DFT results

CaFAt, substitutional lutetium on the calcium site in a sheet, 1 in every 8 substituted
functional: r2SCAN
calculated largest eigenvalue gap in the neighborhood of the Fermi level: 3.142 eV
calculated energy gap between occupied and unoccupied states: 0.414 eV

P$_2$WO$_8$ (#2), substitutional hydrogen on the oxygen site (site 4 of 6), 1 in every 32 substituted
functional: HSE06
remark: doubtful: a hybrid seldom loses a moment, so this one has probably kept a false state from its start
calculated largest eigenvalue gap in the neighborhood of the Fermi level: 3.295 eV
calculated energy gap between occupied and unoccupied states: 0.000 eV
total magnetic moment per cell: 0.000 μ_B
largest atomic spin magnetic moment: 0.149 μ_B

Cd$_4$MnSe$_4$Te (#82)
functional: HSE06
calculated largest eigenvalue gap in the neighborhood of the Fermi level: 1.536 eV
calculated energy gap between occupied and unoccupied states: 1.536 eV
largest atomic spin magnetic moment: 4.480 μ_B

magnesium tin selenide (Mg$_3$SnSe$_4$) (#121), substitutional lead on the tin site, 1 in every 5 substituted
functional: evGW@r2SCAN
calculated largest eigenvalue gap in the neighborhood of the Fermi level: 2.176 eV
calculated energy gap between occupied and unoccupied states: 2.176 eV

KAuSe (Cmcm), Mg substituting for Au, 1 in 8
functional: mBEEF
remark: doubtful: a missing or small moment may come from starting with too little spin, or none
calculated largest eigenvalue gap in the neighborhood of the Fermi level: 1.236 eV
calculated energy gap between occupied and unoccupied states: 0.000 eV

cinnabar-type HgO, substitutional selenium on the oxygen site, 1 in every 12 substituted
functional: rev-vdW-DF2
remark: doubtful: two programs disagree under rev-vdW-DF2
calculated largest eigenvalue gap in the neighborhood of the Fermi level: 0.918 eV
calculated energy gap between occupied and unoccupied states: 0.918 eV
experiment: undoped HgO (montroydite, Pnma): band gap = 1.9 eV

K$_3$H$_2$GeNO$_3$ (#2)
functional: HSE06
calculated largest eigenvalue gap in the neighborhood of the Fermi level: 4.889 eV
calculated energy gap between occupied and unoccupied states: 4.889 eV

InGa2As2Sb (Cm), neutral Ga vacancy (next to 3 As and 1 Sb), 36-atom cell
functional: HSE06
calculated largest eigenvalue gap in the neighborhood of the Fermi level: 0.528 eV
calculated energy gap between occupied and unoccupied states: 0.000 eV

rubidium potassium sodium antimonide (RbKNaSb) (#216), substitutional tin on the antimony site, 1 in every 8 substituted
functional: ωB97X
remark: doubtful
calculated largest eigenvalue gap in the neighborhood of the Fermi level: 4.635 eV
calculated energy gap between occupied and unoccupied states: 4.635 eV

gallium aluminum phosphide (Ga$_2$Al$_5$P$_7$) (#160)
functional: DD-r2SCANH
calculated largest eigenvalue gap in the neighborhood of the Fermi level: 2.400 eV
calculated energy gap between occupied and unoccupied states: 2.400 eV

In$_4$Ga$_2$As$_5$Sb (#3), substitutional aluminum on the indium site, 1 in every 8 substituted
functional: TPSSh
calculated largest eigenvalue gap in the neighborhood of the Fermi level: 0.495 eV
calculated energy gap between occupied and unoccupied states: 0.495 eV

A-type Y2O3 (P-3m1)
functional: HSE06
calculated largest eigenvalue gap in the neighborhood of the Fermi level: 5.747 eV
calculated energy gap between occupied and unoccupied states: 5.747 eV
experiment: Y2O3 (bixbyite, Ia-3): band gap = 5.5 eV